Crystal & Symmetry & System & lab value & Functional & Remark & Result \\
\hline
NiCuC4N4 & Cmcm & - & - & r²SCAN+rVV10 & - & formation energy 0.35 eV per atom \\
Rb2GeF4Br2 & I4/mmm & - & - & HSE12s & - & calculated VBM–CBM gap 5.65 eV \\
AgCuCdSnSeS3 & P1 & +3% biaxial strain in the (010) plane, other dimensions held & - & r²SCAN+D3(BJ)-ATM & - & strain energy 17.10 meV per atom; mean in-plane stress σ_∥ (positive = tensile) 3.680 GPa \\
L11 PtAg & R-3m & - & - & hybrid DFT (HSE06) & - & electronic density of states near the Fermi level (within about 0.2 eV) 0.315 states/eV per atom; mean Fermi speed 10.84 10⁵ m/s \\
CdZnSi2As4 & I-4 & -1% biaxial strain in the (100) plane & - & DFT (r2SCAN) & - & V/N 22.5 Å³ per atom \\
AsSeCl & P3m1 & +1.5% biaxial strain parallel to (0001) & - & HSE06+D3 & - & lowest ω_opt(Γ) (< 0 if imaginary) 76.70 cm^-1 \\
CaPd2PGe & I4mm & - & - & DFT (PBEsol) & - & electronic density of states near the Fermi level (within about 0.2 eV) 0.461 states/eV per atom; Voigt–Reuss–Hill shear modulus 39.78 GPa; modulus of elasticity (Hill average) 106.7 GPa; elastic constant C11 173.2 GPa; elastic constant C12 51.35 GPa; elastic constant C13 98.78 GPa \\
SiC & Imm2 & +1.5% biaxial strain parallel to (010) & unstrained SiC (4H polytype, P63mc): band gap 3.26 eV & DFT (PBEsol) & - & calculated VBM–CBM gap 0.33 eV \\
YCd2PO6 & R-3 & - & - & r²SCAN+rVV10 & - & calculated VBM–CBM gap 2.60 eV \\
Pb3ZnS4 & P4/mmm & - & - & HISS & - & V/N 24.5 Å³ per atom \\
Ta2TiSi2C5 & P3m1 & - & - & hybrid DFT (HSE06) & - & lowest ω_opt(Γ) (< 0 if imaginary) 56.52 cm^-1 \\
MnB2 & P6_3/mmc & - & MnB2 (P6/mmm): ordered moment 2.6 μB (powder, for Mn, neutron diffraction) & OFR2 & - & electronic density of states near the Fermi level (within about 0.4 eV) 0.492 states/eV per atom; spin polarization ratio near the Fermi energy 37.38 %; largest local magnetic moment (spin contribution) 0.901 Bohr magnetons \\
TaNbW2B2 & Pm & - & - & DFT (PBEsol) & - & V/N 13.5 Å³ per atom \\
ZrTiAl6 & P-6m2 & - & - & DFT (r2SCAN) & - & ρ_calc 3.803 g/cm³; average nearest-neighbor distance 2.781 Å; cell parameter a 5.661 Å; length of lattice vector c 4.735 Å; mean bond length between the Zr site and its 12 nearest neighbours 2.871 Å \\
Tl5Cl2Br3 & C2/m & - & - & DFT (r2SCAN) & - & cell parameter a 15.45 Å; b-axis lattice constant 4.662 Å; length of lattice vector c 11.35 Å; ρ_calc 6.213 g/cm³; average nearest-neighbor distance 3.256 Å; angle between the a and c axes of the conventional cell 119.4 ° \\
ZnLa2N2 & I4/mmm & - & - & DFT (PBEsol) & - & bulk resistivity × MFP, basal plane 20.49 10⁻¹⁶ Ω m²; c-axis resistivity scaling figure of merit (ρ_0λ) 9.925 10⁻¹⁶ Ω m²; VRH Poisson's ratio 0.253; speed of sound (longitudinal, polycrystalline) 5.236 km s⁻¹; transverse wave speed c_T in a polycrystalline solid 3.012 km s⁻¹; θ_D^el 383.6 K \\
Mg3AsCl3 & Pm-3m & - & - & DFT (r2SCAN) & doubtful & hole conductivity effective mass (directional harmonic mean) 0.659 m₀ \\
Ba2MgCu & R3m & - & - & TPSS & doubtful: it includes the strain energy of another functional's geometry & formation energy 0.05 eV per atom \\
BaPd2Al3 & P6/mmm & with the lattice vectors of BaCu2Al3 & - & DFT (PBEsol) & - & calculated VBM–CBM gap 0.00 eV \\
LiAgTe & F-43m & - & - & MACE-MPA-0 (machine-learned potential) & without LO-TO splitting & highest optical phonon frequency at Γ 172 cm^-1 \\
Cu2AgVTe4 & P-42m & - & - & PET-OMAD-S (machine-learned potential) & - & bulk modulus B_0 25 GPa \\
SrGeBr6 & Fm-3m & - & - & DFT (PBEsol) & - & formation energy -1.04 eV per atom \\
Ti6O & P-31m & uniaxial [11-20] strain of +2% & - & HISS & - & calculated VBM–CBM gap 0.00 eV \\
LiZrPdGa & F-43m & - & - & DFT (r2SCAN) & - & calculated lowest direct band-gap energy E_dir 1.442 eV \\